Task: estimate the r²SCAN result for Ba3MoS6 (No. 194).
Answer: V/N 30.5 Å³ per atom

Q: What does r²SCAN give for Tl3Cu8Co2S8 (No. 139)?
A: The V/N is 17.8 Å³ per atom.

Q: What does r²SCAN give for ScSi3N5 (No. 11)?
A: The V/N is 10.8 Å³ per atom.

Task: estimate the r²SCAN result for ScV2Ge (No. 123).
Answer: V/N 17.1 Å³ per atom

Q: What does r²SCAN give for CuMgGe3N5 (No. 4)?
A: The V/N is 11.4 Å³ per atom.

Task: estimate the r2SCAN+rVV10 result for Bi2PdHfSe6 (No. 14).
Answer: V/N 26.0 Å³ per atom

Task: estimate the r2SCAN+rVV10 result for MgB4O7 (Iba2).
Answer: V/N 9.5 Å³ per atom

Q: What does r2SCAN+rVV10 give for Sb4Te2S (No. 166)?
A: The V/N is 30.4 Å³ per atom.

Q: What does r²SCAN give for AlVO4 (P2/c)?
A: The V/N is 9.1 Å³ per atom.

Task: estimate the r2SCAN+U result for Cu4SiO6 (No. 122).
Answer: V/N 10.9 Å³ per atom

Task: estimate the r²SCAN result for SiPN3 (No. 9).
Answer: V/N 11.2 Å³ per atom

Q: What does r2SCAN+rVV10 give for MnTa3Nb8V4S8 (No. 99)?
A: The V/N is 16.3 Å³ per atom.

Task: estimate the r²SCAN result for SnSi3 (C2).
Answer: V/N 24.8 Å³ per atom

Task: estimate the r2SCAN+U result for MgMnScO4 (No. 91).
Answer: V/N 11.4 Å³ per atom

Q: What does GGA-PBEsol give for TiTa7Fe4Ir6Sn8 (No. 115)?
A: The V/N is 17.8 Å³ per atom.

Task: estimate the r²SCAN result for Ti4GaB6 (No. 187).
Answer: V/N 10.0 Å³ per atom

Task: estimate the r2SCAN+U result for cesium orthotitanate (No. 114).
Answer: V/N 25.8 Å³ per atom

Task: estimate the r²SCAN result for SrCaMnGeO6 (No. 7).
Answer: V/N 10.7 Å³ per atom

Measurements on TmTe (Fm-3m) find a volume of 27.57 Å³/atom (diffraction).
Q: What does r²SCAN give for thulium monotelluride (No. 109)?
A: The V/N is 28.0 Å³ per atom.

Q: What does r²SCAN give for SrYO2 (No. 11)?
A: The V/N is 18.8 Å³ per atom.

Q: What does r²SCAN give for Mn4AlSnGe (No. 129)?
A: The V/N is 15.7 Å³ per atom.

In experiments on NiAl (Pm-3m), the volume is 11.96 Å³/atom (diffraction).
Q: What does r²SCAN give for β-nickel monoaluminide?
A: The V/N is 11.7 Å³ per atom.

Task: estimate the r²SCAN result for Ag2HfSiO5 (P4/nmm).
Answer: V/N 13.4 Å³ per atom

Q: What does r2SCAN+U give for AgHfVO5 (Pna21) (no spin)?
A: The V/N is 15.9 Å³ per atom.